{"compound": "ilmenite-type ZnSnO3", "space_group": "R-3", "system": "+1.2% uniaxial strain along [0001]", "measured": "unstrained ZnSnO3 (R-3): optical gap = 3.7 eV (at an unstated temperature, by optical absorption)", "method": "DFT-PBEsol", "computed smallest valence-to-conduction band gap at the same k-point [eV]": 1.500}
{"compound": "CoCu2In2", "space_group": "P3m1", "method": "DFT-PBEsol", "electronic density of states near the Fermi level (within about 0.2 eV) [states/eV per atom]": 0.740, "spin polarization around the Fermi energy [%]": -24.00}
{"compound": "HfSn3Zr4P2", "space_group": "Fmmm", "method": "DFT-PBEsol", "lowest Γ-point phonon frequency excluding acoustic modes (imaginary reported as negative) [1/cm]": -156.8}
{"compound": "Pb3ZnSe4", "space_group": "I-42m", "system": "lattice fixed to that of Hg3ZnSe4", "method": "DFT-r2SCAN", "mean nearest-neighbour distance [angstrom]": 2.462, "⟨d⟩ from the Pb site to its 4 NNs [angstrom]": 2.745}
{"compound": "Ra3Sr3Se2O4", "space_group": "P-1", "method": "LC-ωPBE", "computed smallest valence-to-conduction band gap at the same k-point [eV]": 7.522}
{"compound": "ordered Sr0.5Ca0.5GeTe0.5S1.5", "space_group": "Pm", "method": "PET-OMat-S (machine-learned potential)", "formation enthalpy [eV/atom]": -1.02}
{"compound": "PdNiGa", "space_group": "P4/nmm", "method": "DFT (LDA)", "volume [Å^3/atom]": 12.8}
{"compound": "InSeO3F", "space_group": "P21/m", "method": "r2SCAN+D3(BJ)-ATM", "low-frequency dielectric constant": 7.9}
{"compound": "Hf2ZnGa5", "space_group": "Cmmm", "method": "DFT-HSE06", "remark": "without LO-TO splitting", "maximum zone-center phonon frequency (no LO-TO splitting) [1/cm]": 227}
{"compound": "AgInTe2O8", "space_group": "C2/m", "method": "DFT-r2SCAN", "volume [Å^3/atom]": 16.0}
{"compound": "RbMoF6", "space_group": "R-3", "method": "DFT-PBEsol", "volume [Å^3/atom]": 16.6}
{"compound": "SrPb5Te6", "space_group": "C2/m", "method": "DFT-PBEsol", "remark": "doubtful", "direction-averaged optical dielectric constant": 20.95, "long-wavelength refractive index n_∞ averaged over polarisation directions": 4.577}
{"compound": "Zr4CoCu", "space_group": "Cmmm", "method": "DFT-HSE06", "formation enthalpy [eV/atom]": -0.05}
{"compound": "zinc orthosilicate (Zn2SiO4)", "space_group": "I-42m", "measured": "Zn2SiO4 (R-3): volume = 12.42 Å³/atom (diffraction)", "method": "AM05", "volume [Å^3/atom]": 12.2}
{"compound": "PbCdSe2", "space_group": "R3m", "system": "lattice fixed to that of HgCdSe2", "method": "MACE-MPA-0 (machine-learned potential)", "lowest Γ-point phonon frequency excluding acoustic modes (imaginary reported as negative) [1/cm]": -32.01}
{"compound": "Cu2CoI4", "space_group": "I-42m", "method": "HISS", "net spin moment [Bohr magnetons per atom]": 0.00}
{"compound": "Mg2BeS3", "space_group": "Cc", "method": "DFT-PBEsol", "remark": "without LO-TO splitting", "maximum zone-center phonon frequency (no LO-TO splitting) [1/cm]": 519}
{"compound": "Zn3Sn2SiP6", "space_group": "C2", "system": "lattice fixed to that of Zn3SiGe2P6", "method": "DFT-PBEsol", "lowest Γ-point phonon frequency excluding acoustic modes (imaginary reported as negative) [1/cm]": 67.37}
{"compound": "GaAlN2", "space_group": "Cm", "system": "+1.5% uniaxial strain along [100]", "method": "SevenNet-l3i5 (machine-learned potential)", "strain energy [meV atom⁻¹]": 2.034, "uniaxial stress σ (positive in tension) [GPa]": 3.894}
{"compound": "YCdCu", "space_group": "I4mm", "system": "lattice fixed to that of YAgCu", "method": "r2SCAN-L", "electronic density of states near the Fermi level (within about 0.2 eV) [states/eV per atom]": 0.548, "mean Fermi velocity ⟨v_F⟩ [10⁵ m/s]": 4.221}
{"compound": "HfTa2VC2", "space_group": "Pm", "method": "rev-vdW-DF2", "electronic density of states near the Fermi level (within about 0.2 eV) [states/eV per atom]": 0.667}
{"compound": "Nb3Cu2", "space_group": "I4/mmm", "method": "DFT-PBEsol", "remark": "doubtful: it relaxed to a cell whose proportions differ from the given one's by over 8%", "electronic density of states near the Fermi level (within about 0.4 eV) [states/eV per atom]": 0.598}
{"compound": "Zr2Ni2Sn", "space_group": "Cmmm", "measured": "Zr2Ni2Sn (P4/mbm): volume = 17.05 Å³/atom (diffraction)", "method": "SevenNet-l3i5 (machine-learned potential)", "volume [Å^3/atom]": 17.7}
{"compound": "Ca2SnF8", "space_group": "C2/m", "system": "lattice fixed to that of Sr2SnF8", "method": "DFT-HSE06", "computed energy band gap [eV]": 6.89}
{"compound": "Ag2GeTe2S", "space_group": "Cmc21", "method": "DFT (LDA)", "remark": "doubtful: it includes the strain energy of another functional's geometry", "excess enthalpy over a mechanical mixture of Cmc21 Ag2GeS3 and Cmc21 Ag2GeTe3 [meV atom⁻¹]": 26.97}
{"compound": "ScIn3", "space_group": "I4/mmm", "method": "DFT-r2SCAN", "electronic density of states near the Fermi level (within about 0.2 eV) [states/eV per atom]": 0.522, "mean Fermi velocity ⟨v_F⟩ [10⁵ m/s]": 7.276, "unscreened plasma energy averaged over polarisation directions [eV]": 5.892, "ω_p (basal plane) [eV]": 5.708, "Drude plasma frequency for light polarized along c [eV]": 6.245, "orientationally averaged ρλ figure of merit [10⁻¹⁶ Ω m²]": 11.01}
{"compound": "TlGaSSe", "space_group": "C2/m", "method": "DD-r2SCANH", "computed energy band gap [eV]": 0.96}
{"compound": "BaMgLi2V2O8", "space_group": "P-3", "method": "DFT-r2SCAN", "computed smallest valence-to-conduction band gap at the same k-point [eV]": 4.351}
{"compound": "Rh5Pb", "space_group": "R32", "method": "DFT-HSE06", "lowest Γ-point phonon frequency excluding acoustic modes (imaginary reported as negative) [1/cm]": -83.71}
{"compound": "Ca2Li3", "space_group": "P-3m1", "method": "DFT-HSE06", "formation enthalpy [eV/atom]": 0.08}
{"compound": "Ba2AuO4", "space_group": "I4/mmm", "method": "DFT-PBEsol", "volume [Å^3/atom]": 16.0}
{"compound": "ordered Hf0.5Ti0.5O2", "space_group": "Pmc21", "method": "PET-OMAD-S (machine-learned potential)", "volume [Å^3/atom]": 18.3}